Simulation summary

Task: estimate the HSE06+D3 result for aluminum arsenide (AlAs) (remark: of the electrons alone, at long wavelengths).
Answer: refractive index 2.84 and birefringence 0.000
Experimentally, it has a refractive index of 3.2 (sphalerite, at 540 nm).

Q: What does r2SCAN with independent particles and G0W0's gap, at 589 nm give for beta-lead fluoride (r²SCAN-relaxed geometry)?
A: The refractive index is 1.75 and the birefringence is 0.000.
Measurements on it find a refractive index of 1.755 (fluorite, single crystal, at 700 nm).

Q: What does PBE+D3 give for LiFePO4 (Pnma) (remark: D3 may have made this false; of the electrons alone, at long wavelengths)?
A: The refractive index is 1.96 and the birefringence is 0.132.
When it is measured, the refractive index is 1.695 (triphylite, at 589 nm, middle principal value) and the size of the birefringence is 0.008 (triphylite).

Q: What does B3LYP give for antifluorite magnesium silicide (remark: of the electrons alone, at long wavelengths)?
A: The refractive index is 3.54 and the birefringence is 0.000.
When it is measured, the refractive index is 4 (at 550 nm, approximate value).

Q: What does HSEsol give for wulfenite (lead molybdate) (I4$_{1}$/a) (remark: of the electrons alone, at long wavelengths)?
A: The refractive index is 2.17 and the birefringence is 0.0797.
As measured, it has a refractive index of 2.26 (at 633 nm, lower of two principal indices) and a size of the birefringence of 0.12 (wulfenite, single crystal, at 589 nm).

Q: What does PBE+D3 give for lead hafnate (PbHfO$_{3}$) (Pbam) (remark: of the electrons alone, at long wavelengths)?
A: The refractive index is 2.47 and the birefringence is 0.0451.

Q: What does LDA give for ferroelectric LiNbO3 (R3c) (remark: of the electrons alone, at long wavelengths)?
A: The refractive index is 2.36 and the birefringence is 0.0157.
In the lab, it shows a refractive index of 2.23 and a size of the birefringence of 0.09 (single crystal, at 589 nm).

Q: What does RPBE give for Ca3Al2Si3O12 (Ia-3d) (remark: of the electrons alone, at long wavelengths)?
A: The refractive index is 1.79 and the birefringence is 0.000.
When Ca3Al2Si3O12 (Ia-3d) is measured, the refractive index is 1.73 (grossularite garnet, single crystal, gemstone).

Task: estimate the PBE result for cubic BaF2 (Fm-3m) (remark: of the electrons alone, at long wavelengths).
Answer: refractive index 1.53 and birefringence 0.000
In experiments on it, the refractive index is 1.472 (powder, at 589 nm, grain immersion).

Task: estimate the r2SCANh result for PbCuAsS$_{3}$ (Pmn2$_{1}$) (remark: of the electrons alone, at long wavelengths).
Answer: refractive index 2.77 and birefringence 0.104

Q: What does PBEsol give for B1 lithium chloride (remark: of the electrons alone, at long wavelengths)?
A: The refractive index is 1.75 and the birefringence is 0.000.
In experiments on LiCl (Fm-3m), the refractive index is 1.662 (NaCl type, at 589 nm, 291 K).

Task: estimate the PBE result for Li2B4O7 (I41cd) (remark: of the electrons alone, at long wavelengths).
Answer: refractive index 1.59 and birefringence 0.0566
Experiment gives Li2B4O7 (I41cd) a refractive index of 1.5968 (at 1100 nm, in the basal plane, 293 K) and a size of the birefringence of 0.055 (at 1014 nm).